DFT results

We ran PBEsol on trigonal AuSbS₂ (space group P3m1, trigonal) (under 2 GPa pressure) and found that its computed band gap is 0.0 eV. Measurements on Ga4PAs3 (alloy, F-43m) find a band gap of 1.72 eV (film, photoluminescence). We ran GW (G0W0 from PBE) on tetragonal Ga₄PAs₃ (space group P-4m2, tetragonal) and found that its computed band gap is 1.6 eV. As measured, unstrained SrTiO3 (Pm-3m) has a band gap of 3.2 eV (bulk). When cubic SrTiO3 (space group Pm-3m) (-2% uniaxial strain along [001]) is calculated with GW (G0W0 from LDA), the computed band gap is 3.4 eV. When Mn3Ni (space group Pm-3m) is calculated with PBEsol (remark: doubtful), the computed band gap is 0.0 eV.